Calculated properties

r²SCAN predicts that MnVO4 [Pnc2] has a magnetic moment per atom of 0.7 μB/atom.
r²SCAN predicts that inverse perovskite LiBaF3 has an ε_p of occupied Ba states of -8.58 eV and a F p-band minimum minus Ba p-band maximum of 5.27 eV.
r2SCAN+rVV10 gives K2BeCl4 [Fd-3m] a magnetic moment per atom of 0.0 μB/atom.
r2SCAN+U gives Cs3Fe3Ru2O12 [P1] a mean atomic volume of 16 A^3/atom.
PBE predicts that Sc3TiVSi4 [P21] has a density of 3.82 g/cc, a formation energy with respect to competing phases of 56 meV atom⁻¹, a cohesion energy of 5.33 eV per atom and a Fermi-level density of states of 0.88 per eV per atom.
r2SCAN+rVV10 gives K2OsBr6 [I4/mmm] a largest atom-resolved magnetic moment of 1.23 μB and a magnetisation μ_0M of 0.00 T.
r2SCANh predicts that CaGeN2 [I-42d] has a mean atomic volume of 13 A^3/atom.
PBE predicts that L21 AgAuZn2 has a density of 11.23 g/cc, a formation energy with respect to competing phases of -13 meV atom⁻¹, a cohesion energy of 2.10 eV per atom and a Fermi-level density of states of 0.25 per eV per atom.
r²SCAN gives PbAs2O6 [P-31m] a formation energy of -1.4 eV per atom.
r2SCAN+U fit to orders, mean field gives ZnNi2Co2O5 [R-3m] a T_N^MF (total-energy mapping) of 369 K.
r²SCAN gives Ti3PtO [I4/mcm] a mean atomic volume of 14 A^3/atom.
evGW0 gives Li2ZnTiO4 [P2_1] a calculated band gap E_g of 7.0 eV.
r2SCAN+D4 gives (S2Cl2)(POCl3) [P1] a calculated minimum direct band gap of 3.19 eV.
r²SCAN gives Na2PdP [R3m] a magnetic moment per atom of 0.0 μB/atom.
As measured, KSbP2S6 (P21) has a volume of 24.63 Å³/atom (293 K, diffraction). r²SCAN gives KSbP2S6 [P2_1] a mean atomic volume of 26 A^3/atom.
r²SCAN gives Lu5IrPb2 [Ima2] a calculated band gap E_g of 0.0 eV.
r2SCAN0 gives Tl3ScF6 [Fm-3m] a calculated minimum direct band gap of 5.33 eV, a density of 6.56 g/cc and a formation energy with respect to competing phases of 45 meV atom⁻¹.
Measurements on VO2 (monoclinic, P21/c) find a density of 4.65 g/cm³ (X-ray density). PBEsol predicts that VO2 [Pbcn] has a density of 4.83 g/cc and a Fermi-level density of states of 0.44 per eV per atom.
r²SCAN gives Mn4Ir4H [P4/mmm] a formation energy of -0.4 eV per atom.
PBE gives Sc5NiSi4 [Cmcm] a density of 3.64 g/cc, a formation energy with respect to competing phases of 61 meV atom⁻¹, a cohesion energy of 5.13 eV per atom and a Fermi-level density of states of 0.86 per eV per atom.
r²SCAN predicts that CoPtO4 [P2_1/c] has a mean atomic volume of 9 A^3/atom.
r2SCAN+rVV10 predicts that NbS3 [P21/m] has a magnetic moment per atom of 0.0 μB/atom.
HSE06+D3 gives AgHgI [F-43m] a calculated minimum direct band gap of 0.41 eV, a density of 8.27 g/cc and a formation energy with respect to competing phases of 235 meV atom⁻¹.
r²SCAN predicts that Ag5Fe3In2S10 [Pm] has a density of 4.69 g/cc, a formation energy with respect to competing phases of 26 meV atom⁻¹ and a cohesion energy of 3.60 eV per atom.